Calculated properties

15R-SiC (R3m) by PBE+D3 → electron band mass 0.36 m₀; vs lab value: electron mass 1 m_e (15R)
tetragonal CaFCl (No. 129), (001) in-plane biaxial strain of -0.75% by DFT-LDA (remark: without LO-TO splitting) → ω_max(Γ) 362 cm⁻¹
rhombohedral ZnSiN2 (zinc silicon nitride) (No. 166) by DFT (PBE) → cell length a 2.844 Å, c-axis lattice parameter 15.09 Å, theoretical density 5.727 g/cm^3, mean nearest-neighbor separation 2.003 Å, shortest Si nearest-neighbour distance 1.928 Å, d_max from Si to its first coordination shell 1.928 Å
rock-salt lead telluride, -2.4% strain applied along the [001] axis by PBE0 → calculated band-gap energy 1.61 eV; vs lab value: unstrained PbTe (rock salt, Fm-3m): band gap 0.19 eV (4 K, earlier experiment)
rhombohedral NbTaNa2O6 (No. 146) by GW (G0W0 from PBE) → calculated Eg^dir 4.099 eV
orthorhombic In4CuAg3 (No. 25), (001) in-plane biaxial strain of -0.75% by DFT (PBE) → DOS within ~0.2 eV of EF 0.376 states/eV per atom
rhombohedral Al3In2P3As2 (No. 160), (0001) in-plane biaxial strain of +0.8% by RPBE → volume 25.2 A^3/atom
VSn2S4Se2, atomically thin sheet by DFT (PBE) → mean nearest-neighbor separation 2.497 Å, thickness t measured between outermost atomic centres 3.275 Å, cell length a 3.636 Å, lattice parameter b 19.30 Å, average distance from the Sn site to its 6 nearest neighbors 2.647 Å